Calculated properties

With GGA-PBEsol, we obtain for a two-dimensional structure of ZrSn2Se6 an EA of 5.60 eV. With PW91, we obtain for Pt4SiGe3 (space group #107) an average DOS within approximately ±0.4 eV of the Fermi level of 0.195 states/eV per atom. With PBE+D3(BJ), we obtain for a two-dimensional structure of 2H-tin disulfide (N = 2 layers) an avg. NN distance r_NN of 2.583 Å, a thickness t measured between outermost atomic centres of 8.794 Å and a mean interlayer distance of 5.829 Å. With GGA-PBEsol, we obtain for a (001)-oriented Co2CuAl surface (space group #15) (slab thickness = 6.2 Å) a surface energy σ of 1.80 J/m^2. With AM05, we obtain for V_H⁰ in strontium hydride bromide (space group #129) (24-atom supercell) (remark: doubtful: a missing or small moment may come from starting with too little spin, or none) a total spin magnetic moment of the cell of 0.000 μ_B and a highest spin moment of any atom of 0.000 μ_B. With Stillinger-Weber (force field), we obtain for Cd3HgTe4 (space group #8) a cell volume per atom of 33.9 Å³/atom. Calculations on a (11-20)-oriented RuNi surface (space group #166) (slab thickness = 7.9 Å) with GGA-PBE yield an average DOS within approximately ±0.2 eV of the Fermi level of 1.851 states/eV per atom. Calculations on Sb4Se3Te3 (space group #12) with GGA-PBE (remark: without LO-TO splitting) yield a highest-frequency Γ mode without LO–TO splitting of 183 cm⁻¹. Calculations on K4ZnP2 (space group #166) with r2SCAN meta-GGA yield a cell volume per atom of 34.1 Å³/atom. In the lab, it shows a volume of 34.53 Å³/atom (diffraction). Calculations on a (001)-oriented ScGaO3 surface (space group #12) (slab thickness = 11.7 Å) with GGA-PBE yield an avg. NN distance r_NN of 1.893 Å, a vertical distance between the film's topmost and bottommost nuclei of 10.60 Å and a smallest interatomic separation of 1.821 Å. With GGA-PBEsol, we obtain for a (110)-oriented zinc telluride surface (slab thickness = 19.3 Å) an EA of 3.60 eV. As measured, ZnTe (F-43m) has an electron affinity of 3.5 eV (approximate value). Calculations on Co2PtNi9 (space group #164) with GGA-PBE yield a net spin moment of 0.79 Bohr magnetons per atom.